Computed values

| compound | space group | system | measured | theory | remark | result |
|---|---|---|---|---|---|---|
| ZnCdO₂ | No. 123 | +1.2% uniaxial strain along [001] | - | vdW-DF2 | without LO-TO splitting | highest zone-center phonon 407 cm-1 |
| Sc₂RuIr | No. 123 | - | - | SevenNet-0 (machine-learned potential) | - | lowest optical phonon at the zone centre (negative if imaginary) 64.44 cm⁻¹ |
| Ti₂BTe | No. 166 | - | - | HSE06 | - | lowest optical phonon at the zone centre (negative if imaginary) 143.8 cm⁻¹ |
| Cs₂TaOBrCl₄ | No. 107 | - | - | PBEsol | - | formation energy -1.93 eV/atom |
| MgB₂GeN₄ | No. 121 | +2.4% uniaxial strain along [100] | - | PBEsol | - | static dielectric constant 11.7 |
| Y₃SbBi₂ | No. 164 | - | - | r2SCAN | without LO-TO splitting | highest zone-center phonon 177 cm-1 |
| Ta3In | Cmmm | - | - | PET-OMat-S (machine-learned potential) | - | energy relative to the P4/mmm structure 22.72 meV/atom |
| Al₂CS | No. 122 | - | - | MACE-MPA-0 (machine-learned potential) | - | shear modulus (Hill average) 56.93 GPa; Young's modulus (Hill average) 146.8 GPa; elastic constant C11 168.4 GPa; elastic constant C12 82.10 GPa; elastic constant C13 95.56 GPa; elastic constant C33 160.6 GPa |
| Mg₂Y₃In | No. 164 | - | - | MS-PBEl | - | calculated band gap 0.00 eV |
| SrIn₂O₄ | No. 227 | - | SrIn2O4 (tunnel structure, Pnma): band gap = 3.6 eV | PBEsol | - | calculated band gap 1.85 eV |
| LuScGe₂O₇ | No. 5 | - | - | MACE-MPA-0+D3(BJ) (machine-learned potential) | - | bulk modulus 143 GPa |
| HgTe | No. 216 | +2% uniaxial strain along [111] | - | HSEsol | - | energy relative to the unstrained cell 2.412 meV/atom; uniaxial stress, positive in tension 1.216 GPa |
| Ba₂Sr₂ZnCd | No. 38 | - | - | HSE12s | - | density of states within about 0.4 eV of the Fermi level 0.891 states/eV per atom; highest zone-centre vibration of the computed cell 102.0 cm⁻¹ |
| CaRhAg | No. 74 | - | - | PBEsol | - | longitudinal speed of sound in a polycrystal 4.633 km/s; transverse speed of sound in a polycrystal 2.390 km/s; elastic Debye temperature 299.3 K |
| ZrMn2O6 | P-31m | at 2.5 GPa | - | PBEsol | not the ground state | volume 10.1 Å³/atom |
| rock-salt AlN | - | - | AlN (F-43m): smallest direct gap = 5.93 eV (film, spectroscopic ellipsometry) | AM05 | - | calculated smallest direct gap 5.712 eV |
| MgHgS2 | P-4m2 | -1% uniaxial strain along [100] | - | PET-OMAD-S (machine-learned potential) | - | lowest optical phonon at the zone centre (negative if imaginary) 51.78 cm⁻¹ |
| Zn₃Al | No. 12 | -1% biaxial strain in the (010) plane | - | HSE06 | without LO-TO splitting | highest zone-center phonon 283 cm-1 |
| MgCd₂SeSTe | No. 8 | - | - | vdW-DF2 | without LO-TO splitting | highest zone-center phonon 313 cm-1 |
| In₅GaSe₃S₃ | No. 156 | - | - | LDA | doubtful: it includes the strain energy of another functional's geometry | formation energy -0.54 eV/atom |
| TiIrRhPt | No. 47 | +3% uniaxial strain along [100] | - | r2SCAN | - | density of states within about 0.2 eV of the Fermi level 0.495 states/eV per atom; mean Fermi velocity 5.214 10⁵ m/s; energy relative to the unstrained cell 12.47 meV/atom; uniaxial stress, positive in tension 9.116 GPa |
| Ba₂La₄SO₇ | No. 160 | +3% biaxial strain in the (0001) plane | - | PET-OMAD-S+D3(BJ) (machine-learned potential) | - | lowest optical phonon at the zone centre (negative if imaginary) 27.94 cm⁻¹ |
| CoS | No. 216 | - | CoS (P63/mmc): volume = 12.66 Å³/atom (diffraction) | HSE06 | - | volume 14.7 Å³/atom |
| Sr₂CuAl | No. 160 | - | - | PBEsol | - | lowest optical phonon at the zone centre (negative if imaginary) 71.07 cm⁻¹ |